Formula; Space group; Case; Functional; Remark; Result; experiment
HfFeCoSi; P4_222; -; PET-OMat-S (machine-learned potential); without LO-TO splitting; top optical phonon 322 cm-1; -
Al5BNP3As2; Pm; biaxially strained by +2% in the (100) plane; CAM-B3LYP; -; calculated band gap 3.65 eV; -
Pb4SnTe5; Imm2; fixed Cd4SnTe5 cell; DFT-r2SCAN; -; mean electron mass 0.26 m_e; -
hcp Co; P6_3/mmc; under uniaxial strain of -2.4% in the [1-100] direction, other dimensions fixed; PBEsol+SOC; -; "density of states within about 0.2 eV of the Fermi level 0.856 states/eV per atom; largest spin moment on one atom 1.541 μB; largest orbital moment on one atom, in size 0.064 μB"; unstrained Co (P63/mmc): ordered moment = 1.71 μB (powder, for Co)
HfPd2In; P4/mmm; -; DFT-r2SCAN; without LO-TO splitting; top optical phonon 163 cm-1; -
TiCo6Pt5; Cmmm; fixed TiCo6Al5 cell; DFT-r2SCAN; doubtful; "mean distance to the nearest neighbour 2.431 Å; mean distance from the Pt site to its 8 nearest neighbours 2.473 Å"; -
C4H5N3O2; P1; -; r2SCAN+D3(BJ); -; "lattice constant b 5.653 Å; lattice constant c 6.062 Å; density 1.624 g/cm³; mean distance to the nearest neighbour 1.170 Å; longest distance from N to its first shell of neighbours 1.456 Å"; a = 3.898, b = 5.723, c = 6.267 Å (single crystal, 104.8 K, single-crystal X-ray diffraction, on the paper's own axes)
NaSbV4O12; P-1; +3% biaxial strain in (001), no Poisson relaxation; vdW-DF-cx; -; calculated smallest direct gap 1.704 eV; -
MnRuIr4; P2/m; -; PET-OMat-S (machine-learned potential); -; energy of formation -0.07 eV/atom; -
Ag2Cu2O3; I4_1/amd; 3 GPa; DFT-HSE06; doubtful; net moment 0.28 μB/atom; -
FeSeO; P2_1/c; biaxially strained by +2.4% in the (100) plane; DFT-PBEsol; -; volume 12.1 Å³/atom; -
CuCo5; Cmmm; -; DFT-r2SCAN; -; "lattice constant a 3.609 Å; lattice constant b 10.06 Å; lattice constant c 3.616 Å; density 9.062 g/cm³; mean distance to the nearest neighbour 2.441 Å; shortest distance from Co to its first shell of neighbours 2.416 Å"; -
Co5Pt2; C2/m; -; PET-OMat-S (machine-learned potential); -; volume 12.3 Å³/atom; -
Nb2MoAl12; Cm; under uniaxial strain of +1% in the [010] direction; DFT (LDA); -; density of states within about 0.4 eV of the Fermi level 0.458 states/eV per atom; -
CrRu2Rh6; C2/m; +2.4% biaxial strain in (001), no Poisson relaxation; SevenNet-0 (machine-learned potential); -; "energy relative to the unstrained cell 25.10 meV/atom; mean in-plane stress, positive in tension 11.17 GPa"; -
ilmenite-type CuVO3; R-3; under uniaxial strain of +4.5% in the [0001] direction; DFT-PBEsol; -; "energy relative to the unstrained cell 8.708 meV/atom; uniaxial stress, positive in tension 6.802 GPa"; -
HgZnSSe; P63mc; -; DFT-r2SCAN; -; volume 24.4 Å³/atom; -
SrVFeP2; I-4m2; -; DFT-r2SCAN; doubtful; net moment 0.20 μB/atom; -
InSbF6; C2/m; under uniaxial strain of +3% in the [100] direction, other dimensions fixed; DFT-r2SCAN; doubtful; mean electron mass 0.57 m_e; -
C6H16I2N2Pd; C2/c; -; M05; -; calculated smallest direct gap 3.532 eV; -
Ca6Zn2N; Fm-3m; -; DFT-HSE06; -; calculated band gap 0.00 eV; -
Cr2C; Fddd; -4.5% biaxial strain in the (001) plane, other dimensions held; DFT-r2SCAN; -; "density of states within about 0.4 eV of the Fermi level 0.640 states/eV per atom; mean in-plane stress, positive in tension -46.75 GPa"; -
GdPd2Si2; I4/mmm; under uniaxial strain of -1.5% in the [001] direction; DFT-HSE06; -; calculated band gap 0.00 eV; -
C6H4BrNO; P2_1; 2 GPa; r2SCAN+D3(BJ); -; "lattice constant b 3.690 Å; density 2.303 g/cm³; mean distance to the nearest neighbour 1.211 Å; shortest distance from Br to its first shell of neighbours 1.888 Å; longest distance from Br to its first shell of neighbours 1.888 Å; change in volume -13.05 %"; C6H4BrNO (P21): a = 6.436, b = 3.837, c = 12.878 Å (single crystal, 100 K, single-crystal diffraction, on the paper's own axes)
ZnMn2TiO6; R3; biaxially strained by -0.75% in the (0001) plane; PBEsol+DMFT; -; "largest lasting moment of a d shell in the paramagnet 4.775 μB; largest instantaneous moment of a d shell 4.798 μB"; -
Na2Zn2AsP; P-4m2; -; PET-OMAD-S (machine-learned potential); -; volume 19.3 Å³/atom; -
TaZrSe2; P6_3/mmc; -; DFT-HSE06; -; calculated band gap 0.00 eV; -
Mg3Hg4Se7; R3m; R3m configuration, 43% heteroatomic pairs; SevenNet-0 (machine-learned potential); -; volume 29.1 Å³/atom; -
Ti2Fe2RhCuAl2; P-4m2; -; DFT-HSE06; -; calculated band gap 0.00 eV; -
Ta4SnC2Se; P-6m2; -; SevenNet-0 (machine-learned potential); -; "shear modulus (Hill average) 46.82 GPa; Young's modulus (Hill average) 128.5 GPa; elastic constant C11 240.7 GPa; elastic constant C12 127.4 GPa; elastic constant C13 136.2 GPa; elastic constant C33 233.3 GPa"; -
ZnCdGe2As4; P1; -; DFT-r2SCAN; -; "density 5.414 g/cm³; mean distance to the nearest neighbour 2.464 Å; lattice constant a 6.980 Å; lattice constant b 6.985 Å; lattice constant c 13.01 Å; mean distance from the Zn site to its 4 nearest neighbours 2.474 Å"; -
alpha-GeSe; Pnma; -; r2SCAN+rVV10; -; calculated smallest direct gap 1.017 eV; smallest direct gap = 1.21 eV (orthorhombic layered, 300 K, photoreflectance)